Simulation summary

Q: What does DFT (PBEsol) give for cubic W3Sn (space group Pm-3n)?
A: The formation energy is 0.3 eV/atom.

Task: estimate the DFT (r2SCAN) result for monoclinic PtCu5 (space group C2/m).
Answer: density of states within about 0.2 eV of the Fermi energy 0.303 states/eV per atom

Q: What does r²SCAN+rVV10 give for orthorhombic RuIrCu2Al2 (space group Fmm2)?
A: The calculated band gap Eg is 0.0 eV.

Q: What does DFT (PBEsol) give for monoclinic Ni3AgSn2Sb (space group Cm)?
A: The bulk modulus B is 116 GPa.

Task: estimate the DFT (PBEsol) result for rhombohedral Cd2Zn5S7 (space group R3m).
Answer: electron effective mass 0.16 mₑ

Task: estimate the PBEsol+D3(BJ) result for SrMg5P4 (space group P-3m1).
Answer: calculated band gap Eg 1.2 eV

Task: estimate the DFT (PBEsol) result for orthorhombic VMnCoPd (space group Pmmm) (remark: doubtful).
Answer: density of states within about 0.2 eV of the Fermi energy 0.980 states/eV per atom, average vF 2.935 10⁵ m/s, near-EF spin polarization -7.07 %, largest atomic spin magnetic moment 2.295 Bohr magnetons, MCA energy (positive for easy-axis anisotropy) -0.014 meV per atom and uniaxial magnetocrystalline anisotropy constant Ku (positive for easy axis) -0.184 MJ/m³

Task: estimate the TM result for orthorhombic MgCu2GeTe4 (space group Pmm2) (remark: doubtful: it includes the strain energy of another functional's geometry).
Answer: ΔE vs. I-42m order 24.34 meV per atom

Task: estimate the r²SCAN+D3(BJ)-ATM result for monoclinic C12H12S4 (space group P2_1/c) (under an applied pressure of 2 GPa) (remark: doubtful: the cell isn't fully relaxed).
Answer: V/N 9 Å^3/atom
In experiments on C12H12S4 (P21/c) at ambient pressure, the volume is 10.66 Å³/atom (296 K, diffraction).

Q: What does DFT (PBEsol) give for Fe2AgMg3 (space group P4/mmm)?
A: The S-wave velocity of the polycrystalline material is 2.959 km s⁻¹ and the θD from the mean sound velocity is 392.1 K.

Task: estimate the hybrid DFT (HSE06) result for NiC2N2SeS (space group Cm) (spins 120° spiral).
Answer: calculated band gap Eg 2.8 eV

Task: estimate the PET-OMAD-S (machine-learned potential) result for tetragonal TiHfCN (space group P4/mmm).
Answer: Hill-averaged shear modulus GH 176.2 GPa, polycrystalline Young's modulus (Hill) 429.1 GPa, stiffness matrix element C11 500.4 GPa, stiffness matrix element C12 188.7 GPa, stiffness matrix element C13 94.58 GPa and stiffness matrix element C33 527.7 GPa